Calculated properties

## Ca-Ir compound CaIr₅ (P6/mmm, hexagonal)
r2SCAN results
calculated VBM–CBM gap: 0.00 eV

## Cu₂SnTaTe₅ (copper tin tantalum telluride) (P2/c, monoclinic)
r2SCAN+rVV10 results
calculated VBM–CBM gap: 0.00 eV

## zinc antimony nitride (Zn₂SbN₃) (Imm2, orthorhombic)
HSE06 results
calculated VBM–CBM gap: 0.95 eV
experiment: Zn2SbN3 (alloy, P63mc): band gap = 1.55 eV (film, 4.25 K, near-band-edge photoluminescence)

## Sr2SiS4 (P21)
r2SCANh results
calculated VBM–CBM gap: 4.14 eV
experiment: Sr2SiS4 (P21/m): optical gap = 4.35 eV (roughly, the onset of absorption, at an unstated temperature, by diffuse reflectance, on a powder)

## AgScSe2 (P3m1), no spin
r2SCAN+rVV10 results
calculated VBM–CBM gap: 1.38 eV

## Hf₄Zr₃GeO₁₆ (P4̄m2, tetragonal)
HSE06 results
calculated VBM–CBM gap: 5.55 eV

## SrMnO₂ (strontium manganese oxide) (Pmmn, orthorhombic)
r2SCAN results
calculated VBM–CBM gap: 1.36 eV

## MnZr₃N₅ (manganese zirconium nitride) (P2₁/c, monoclinic)
r2SCAN results
calculated VBM–CBM gap: 0.00 eV

## Hg3(BH4)2Te2 (I213)
HSE06 results
calculated VBM–CBM gap: 3.38 eV

## CoScTe (cobalt scandium telluride) (F4̄3m, cubic)
HSE06 results
calculated VBM–CBM gap: 1.29 eV

## Cu₂Fe₂TeSe₃ (C2, monoclinic)
HSE06 results
calculated VBM–CBM gap: 1.15 eV

## Ga₂GeO₅ (P2/m, monoclinic)
r2SCAN results
calculated VBM–CBM gap: 2.73 eV

## Sr₂NiFeN₂ (strontium nickel iron nitride) (P4₂/mnm, tetragonal)
r2SCAN results
calculated VBM–CBM gap: 0.00 eV

## NbP2Se7 (Cccm)
r2SCAN+rVV10 results
calculated VBM–CBM gap: 0.88 eV

## CuPtS₂ (copper platinum sulfide) (P6₂22, hexagonal)
r2SCAN+rVV10 results
calculated VBM–CBM gap: 0.00 eV

## (C₂H₅ON)(As₄O₆) (P1̄, triclinic)
HSE06+D3 results
calculated VBM–CBM gap: 5.24 eV

## Mg₃Al₃N₅ (magnesium aluminum nitride) (P2/m, monoclinic)
HSE06 results
calculated VBM–CBM gap: 3.38 eV

## AlRhZrO₅ (aluminum rhodium zirconium oxide) (Pbca, orthorhombic)
r2SCAN results
calculated VBM–CBM gap: 1.71 eV

## ZnGe(NH₃)₂(S₄)S₂ (I2₁2₁2₁, orthorhombic)
HSE06 results
calculated VBM–CBM gap: 3.80 eV

## MgReN₃ (magnesium rhenium nitride) (P2₁, monoclinic)
HSE06 results
calculated VBM–CBM gap: 2.77 eV

## Ni3Pd4Cu (R-3m)
r2SCAN results
calculated VBM–CBM gap: 0.00 eV

## Mg₂TaO₄ (magnesium tantalum oxide) (Cc, monoclinic)
r2SCAN results
calculated VBM–CBM gap: 0.99 eV

## Zr-Fe compound ZrFe (Cmcm, orthorhombic)
r2SCAN results
calculated VBM–CBM gap: 0.00 eV

## Nb₂N₃ (niobium nitride) (Fddd, orthorhombic)
HSE06 results
calculated VBM–CBM gap: 0.00 eV